With r2SCAN+rVV10, we obtain for Pt3NiGeSi3 [Pm] a density of states within about 0.2 eV of the Fermi level of 0.286 states/eV per atom.
With PET-OMAD-S (machine-learned potential), we obtain for Ba2SrSi6 [P-3m1] (+1.5% biaxial strain in the (10-10) plane) an energy relative to the unstrained cell of 2.575 meV/atom and a mean in-plane stress, positive in tension of 1.152 GPa.
With PET-OMat-S (machine-learned potential), we obtain for GaB2N2P [P3m1] (at 10 GPa) (remark: without LO-TO splitting) a highest zone-center phonon frequency of 1116 cm-1.
Experiment gives NaV2O5 (Pmmn) a volume of 12.12 Å³/atom (diffraction). Calculations on α′-NaV2O5 with r2SCAN meta-GGA yield a volume of 12 Å³/atom.